According to DFT (LDA), tetragonal iron rhodium silicide FeRhSi₂ in P4/mmm (constrained to the FeCoSi₂ lattice) has a calculated band gap of 0.00 eV.

According to DFT-r2SCAN, monoclinic ordered Ga₀.₂₅Al₀.₇₅N in C2/m (at 4 GPa) has a cell parameter a of 9.534 Å, a unit-cell parameter b of 2.874 Å, a lattice parameter c of 4.980 Å, a theoretical density of 5.108 g cm⁻³, a mean nearest-neighbor separation of 2.015 Å and a distance from gallium to the closest atom in its first coordination shell of 2.061 Å.

According to PET-OMat-S (machine-learned potential), hexagonal lanthanum copper aluminum silicide La₃CuAl₃Si₂ in P-62m has a bulk modulus of 72 GPa.

According to DFT-r2SCAN, zincite (ZnO) (+1.2% (10-10) biaxial strain) (remark: without LO-TO splitting) has a top zone-centre optical mode of 538 cm-1. Experiment gives ZnO (P63mc) a highest zone-centre phonon of 552 cm⁻¹ (the silent B1 mode, at 10 K, by inelastic neutron scattering, on a single crystal).

At the DFT-PBEsol level, orthorhombic PtAu intermetallic in Pmma shows a density of states within about 0.2 eV of the Fermi energy of 0.827 states/eV per atom, an average vF of 4.293 10⁵ m/s, a Hill-averaged shear modulus GH of 43.38 GPa, a Young's modulus E in the Hill approximation of 122.1 GPa, a Poisson's ratio (Hill) of 0.408 and an aggregate compressional wave velocity VP of 3.702 km/s.

At the PBEsol+SOC level, rhombohedral scandium indium sulfide Sc₂In₂S in R-3m shows a calculated band gap of 0.00 eV.

According to DFT-PBEsol, rhombohedral C2 Mg1 O6 Sr1 in R-3 has an εs of 9.0.

According to PET-OMat-S (machine-learned potential), orthorhombic Ta₂NbV₃Mn₆ intermetallic in Cmmm (+1% (010) biaxial strain) (remark: without LO-TO splitting) has a top zone-centre optical mode of 325 cm-1.

At the RPA@r2SCAN level, tetragonal Nb₂MoCu intermetallic in P4/mmm shows a heat of formation of 0.02 eV atom⁻¹.

According to rVV10, monoclinic aluminum sulfide Al₂S₃ in C2/m (remark: without LO-TO splitting) has a top zone-centre optical mode of 520 cm-1.

At the r2SCAN+D3(BJ) level, trigonal magnesium cadmium zinc telluride MgCdZn₄Te₆ in P3m1 shows an electron effective mass m* of 0.13 m_e.

At the DFT-r2SCAN level, monoclinic ordered In₀.₅Ga₀.₅As₀.₂₅Sb₀.₇₅ in Cm (at 3 GPa) shows a lowest q = 0 optical phonon frequency ν_opt (minus sign if imaginary) of 35.70 cm-1.